Computed values

When orthorhombic UNiBe (Pnma, orthorhombic) is calculated with r²SCAN, the magnetic moment is 0.0 μB per atom.
We ran r²SCAN on rhombohedral K3LiSb4O12 (R3, rhombohedral) and found that its magnetic moment is 0.0 μB per atom.
When orthorhombic IrInSn (Fddd, orthorhombic) is calculated with r²SCAN, the magnetic moment is 0.0 μB per atom.
When hexagonal AsF5 (P6_3/mmc, hexagonal) is calculated with r²SCAN, the magnetic moment is 0.0 μB per atom.
We ran r²SCAN on LaCoPtAl5 (Imm2) and found that its magnetic moment is 0.0 μB per atom.
When cubic ZrO2 (Fm-3m, cubic) is calculated with r2SCAN+rVV10, the magnetic moment is 0.0 μB per atom.
When orthorhombic SrB2C4 (Amm2, orthorhombic) is calculated with r²SCAN, the magnetic moment is 0.0 μB per atom.
We ran r²SCAN on rhombohedral Hf2CO (R-3m, rhombohedral) and found that its magnetic moment is 0.0 μB per atom.
When FeTi4(PO4)6 (R-3) is calculated with r2SCAN+U (remark: the magnetic order is undecided), the magnetic moment is 0.1 μB per atom.
We ran r2SCAN+rVV10 on K2PdBr3F3 (Fmm2) and found that its magnetic moment is 0.0 μB per atom.
We ran r²SCAN on orthorhombic LiAg3O2 (Ibam, orthorhombic) and found that its magnetic moment is 0.0 μB per atom.
We ran r²SCAN on rhombohedral Ba5Sb2O9Cl2 (R-3m, rhombohedral) and found that its magnetic moment is 0.0 μB per atom.
When rhombohedral Ho(OH)3 (R3, rhombohedral) is calculated with r2SCAN+rVV10 (remark: 4f moments left out), the magnetic moment is 0.0 μB per atom. In the lab, Ho(OH)3 (P63/m) shows a saturation moment per atom of 1.086 μB (single crystal, along c, saturation magnetization in fields up to 14 kG).
We ran r2SCAN+U on tetragonal Sr2MnO3F (P4/nmm, tetragonal) and found that its magnetic moment is 0.0 μB per atom.
When pyrophanite (MnTiO3) (R-3, rhombohedral) is calculated with r2SCAN+U+rVV10, the magnetic moment is 0.0 μB per atom.
We ran r2SCAN+rVV10 on KAs4O6Br (P6/mmm) and found that its magnetic moment is 0.0 μB per atom.
We ran r2SCAN+rVV10 on ScSn2TaO6 (R3m) and found that its magnetic moment is 0.0 μB per atom.
When tetragonal NaGaO2 (I-42d, tetragonal) is calculated with HSE, the magnetic moment is 0.0 μB per atom.
We ran GGA-PBE on orthorhombic BaYCuS3 (Cmcm, orthorhombic) and found that its magnetic moment is 0.0 μB per atom.
We ran r²SCAN on KNiAsO4 (R-3) and found that its magnetic moment is 0.0 μB per atom.
We ran r²SCAN on tetragonal BaZnBr4 (P-42_1c, tetragonal) and found that its magnetic moment is 0.0 μB per atom.
We ran r²SCAN on orthorhombic RbPdAuCl4 (Imma, orthorhombic) and found that its magnetic moment is 0.0 μB per atom.
When hexagonal BaTiS3 (P6_3/mmc, hexagonal) is calculated with r²SCAN, the magnetic moment is 0.0 μB per atom.
When cubic EuH3 (Fm-3m, cubic) is calculated with r²SCAN, the magnetic moment is 0.0 μB per atom.